DFT results

formula  symmetry  case  method  result  measured
NiAs-type MoN(10-11)  -  outermost layer half a layer of Mo, subsurface N  r²SCAN  γ_surf 2.27 J m⁻²  -
manganese niobium oxide MnNbO4  C2/m, monoclinic  (001) facet, outermost layer O, subsurface O and MnO  r²SCAN+U  mean tensile surface stress (τ_11 + τ_22)/2 2.7 N/m  -
RhAsO4(100)  I41md, tetragonal  outermost layer O, subsurface RhAsO2, from the bulk band edges  r²SCAN  electron affinity χ 6.23 eV  -
diamond (C)  -  complex formed by N on a lattice site and Ge on a lattice site  HSE06  trap level E_t − E_v (0/+) 3.60 eV; trap depth E_c − E_t (0/+) 1.71 eV; trap level E_t − E_v (−/0) 4.33 eV; trap depth E_c − E_t (−/0) 0.98 eV  -
C7H5LaO7S(1-10)  P-1, triclinic  outermost layer 2 H (out of 3 H), subsurface H (out of 3 H) and CHO2  r²SCAN+rVV10  γ_surf 0.29 J m⁻²  -
beta-brass (CuZn)  Pm-3m  (111) surface, ending in half a plane of Cu over Zn  r²SCAN  E_vac − E_F 4.48 eV  -
Cu2.667Ag0.333PSe4  Pmn21, orthorhombic  random mixed crystal  HSE06  calculated energy gap including spin-orbit interaction 1.03 eV  -
CuSeO4·5H2O(01-1)  P-1, triclinic  outermost layer O (out of O2H), subsurface H, OH, OH (out of O2H) and OH, from the bulk band edges  HSE06  ionisation energy 8.30 eV  -
magnesium vanadium oxide MgV2O4  I41/a, tetragonal  (110) facet, outermost layer half a layer of Mg, subsurface V2O4, pattern: 1 of 2 that end so, from the bulk band edges  HSE06  electron affinity χ 2.25 eV  -
half-Heusler HfNiSn  F-43m  interstitial H  r²SCAN with HSE06 band edges  trap level E_t − E_v (0/+) 0.45 eV; trap depth E_c − E_t (0/+) 0.01 eV  -
LaSiBO5 stillwellite  P31, trigonal  Si antisite on the B site  r²SCAN with HSE06 band edges  emission linewidth at 300 K for hole capture by the -1 charge state 0.86 eV  -
Cu2MgSiSe0.417S3.583  Pmn21  random alloy  HSE06  band gap from the valence band maximum to the conduction band edge near k = (0, 0, 0.39) 3.19 eV; gap from the valence-band maximum to the conduction-band edge at zone-boundary k = (0, 0.5, 0) 3.31 eV; band gap from the valence band maximum to the conduction band edge near k = (0, 0, 0.22) 3.36 eV  -
C5H2N2O6U  C2/c, monoclinic  -  r²SCAN+rVV10  V/N 11.9 Å^3/atom  volume = 12.28 Å³/atom (298 K, diffraction)
Cu2InAlSe4  I-4  Sn on In's site  DD-RSH-CAM  trap level E_t − E_v (0/+) 1.49 eV; trap depth E_c − E_t (0/+) 0.54 eV; trap level E_t − E_v (−/0) 1.80 eV; trap depth E_c − E_t (−/0) 0.24 eV  -
Hg2GeSiAs4  I-4  Hg vacancy, site 2c at 0 0.5 0.25  r²SCAN+rVV10 with HSE06 band edges  trap level E_t − E_v (−/0) 0.04 eV; trap depth E_c − E_t (−/0) 0.05 eV  -
Ga2BaSi2O8  C2/c, monoclinic  Ga-site Sn, crystallographic site 8f, atomic coordinates (0.08, 0.12, 0.53)  HSE06  trap level E_t − E_v (0/+) 4.28 eV; trap depth E_c − E_t (0/+) 1.72 eV; trap level E_t − E_v (−/0) 4.30 eV; trap depth E_c − E_t (−/0) 1.70 eV  -